Simulation summary

| Formula | Symmetry | Case | Theory | Remark | Result | expt. |
|---|---|---|---|---|---|---|
| MoHf$_{4}$C$_{3}$N$_{2}$ | R$\bar{3}$m | neutral vacant Hf site (site 1 of 2), 30-site supercell, all Δμ = 0 relative to the elemental phases | GGA-PBEsol | - | formation enthalpy 5.7 eV | - |
| RhIr$_{3}$ (1 0 0) surface | I4/mmm | film 5.7 angstroms in thickness | HSE | doubtful | electronic density of states near the Fermi level (within about 0.2 eV) 1.021 states/eV per atom | - |
| InBiO$_{3}$ | Pna2$_{1}$ | - | r²SCAN | - | theoretical band gap E$_{g}$ 3.5 eV | - |
| rock-salt KBr | Fm-3m | (001) surface, 13.1 Å film | PBEsol+D3(BJ) | - | electron affinity 0.9 eV | KBr (Fm-3m): electron affinity 0.9 eV (published photoelectric threshold minus luminescence-excitation gap) |
| AlInY$_{2}$N$_{4}$ | Pm | - | r²SCAN | - | lattice constant a 5.477 Å; b 3.595 Å; c 6.271 Å | - |
| RhV | P4/mmm | W-on-vanadium substitution, site fraction 1/16 | HSE | - | electronic density of states near the Fermi level (within about 0.4 eV) 0.763 states/eV per atom | - |
| SnY$_{8}$Sb$_{3}$Te$_{4}$ | R$\bar{3}$m | neutral Te-on-Sb antisite, 32 atoms per supercell | r²SCAN | - | electronic density of states near the Fermi level (within about 0.4 eV) 0.375 states/eV per atom | - |
| PdBaSi$_{3}$ (1 0 0) surface | I4mm | film 6.6 angstroms in thickness | r²SCAN | - | E$_{surf}$ 0.8 J/m^2 | - |